First-principles data

| Crystal | Space group | Functional | Remark | Cell volume per atom [Å^3/atom] | observed |
|---|---|---|---|---|---|
| Tl3CuNb2Se12 | P2_1/c | r2SCAN+D3 | D3 may have made this false | 26.7 | volume 26.09 Å³/atom (175 K, diffraction) |
| C40 tantalum disilicide | P6_422 | optB88-vdW | - | 14.8 | volume 14.47 Å³/atom (diffraction) |
| Sr4V2O4(Se2O5)(SeO3)4 | Fdd2 | BLYP | it relaxed far from the starting structure | 16.9 | volume 14.90 Å³/atom (296 K, diffraction) |
| antifluorite dimagnesium silicide | - | r2SCAN+D3 | - | 20.8 | volume 21.34 Å³/atom (diffraction) |
| η-AuSn4 | Ccce | B3LYP | - | 27.6 | AuSn4 (Aea2): volume 24.84 Å³/atom (diffraction) |
| α-calcium metal | - | HSE06+D3 | - | 40.9 | volume 43.34 Å³/atom (diffraction) |
| hexagonal niobium disilicide | - | vdW-DF-cx | - | 14.5 | volume 14.60 Å³/atom (diffraction) |
| half-Heusler titanium nickel stannide | - | RPBE | - | 18.0 | volume 17.44 Å³/atom (diffraction) |
| orthorhombic lanthanum scandium oxide | Pnma | BLYP | - | 14.0 | volume 13.31 Å³/atom (diffraction) |
| YbIn3 | Pm-3m | r²SCAN | - | 24.4 | volume 24.60 Å³/atom (diffraction) |
| orthorhombic YF3 | Pnma | MS2 | - | 12.0 | volume 11.95 Å³/atom (diffraction) |
| La3CuGeSe7 | P63 | r2SCAN+rVV10 | - | 25.5 | volume 25.46 Å³/atom (diffraction) |
| TaCl4 (tantalum(IV) chloride) | C2/m | revPBE+D3 | - | 24.0 | volume 24.57 Å³/atom (diffraction) |
| antifluorite dilithium selenide | - | AM05 | - | 17.8 | volume 18.05 Å³/atom (diffraction) |
| body-centered cubic silver(I) phosphate | - | revPBE | - | 14.9 | volume 13.68 Å³/atom (diffraction) |
| Cs2Cd3Te4 | Ibam | LDA | - | 35.3 | volume 37.08 Å³/atom (diffraction) |
| beta-strontium carbodiimide | - | revTPSS | - | 17.4 | volume 17.12 Å³/atom (293 K, diffraction) |
| IrAs3 (iridium triarsenide) | Im-3 | r2SCAN+D4 | - | 19.1 | volume 18.97 Å³/atom (diffraction) |
| portlandite (hydrated lime) | - | MACE-MPA-0 (a learned potential that was trained on PBE), at its own relaxed structure and not DFT's | - | 11.5 | volume 10.96 Å³/atom (diffraction) |
| CoGa3 | P4_2/mnm | r2SCAN+D3 | - | 15.0 | volume 15.64 Å³/atom (diffraction) |
| LaCu2 | P6/mmm | vdW-DF3-opt2 | - | 20.4 | volume 20.81 Å³/atom (diffraction) |
| GaN (gallium mononitride) | - | r2SCAN, at 300 K with vibrations | - | 11.5 | volume 11.52 Å³/atom (diffraction) |
| LiBa4Ga5Se12 | P-42_1c | r2SCANh | - | 27.9 | volume 27.35 Å³/atom (93 K, diffraction) |
| grossite monocalcium dialuminate | - | r2SCAN+D3 | - | 12.3 | volume 12.40 Å³/atom (diffraction) |
| RbAuCl4 (rubidium tetrachloroaurate(III)) | C2/c | optB88-vdW | - | 28.6 | volume 29.33 Å³/atom (diffraction) |
| rock-salt strontium monoselenide | Fm-3m | revPBE+D3 | - | 29.8 | volume 30.23 Å³/atom (diffraction) |
| USi2 (uranium disilicide) | I4_1/amd | AM05 | - | 17.1 | volume 18.14 Å³/atom (diffraction) |
| stannite Cu2CdSnSe4 | I-42m | HSEsol | - | 23.9 | volume 24.26 Å³/atom (diffraction) |
| 2H-gallium monosulfide | - | BEEF-vdW | - | 23.8 | volume 21.57 Å³/atom (diffraction) |
| cotunnite-type strontium dihydride | Pnma | PBE0 | - | 14.8 | volume 14.93 Å³/atom (293 K, diffraction) |
| Nd3Ga3Ge2O10S3 | P-62c | r2SCAN+D3 | - | 15.2 | - |
| demicheleite-(Cl) (bismuth thiochloride) | - | LDA | - | 24.1 | volume 25.33 Å³/atom (diffraction) |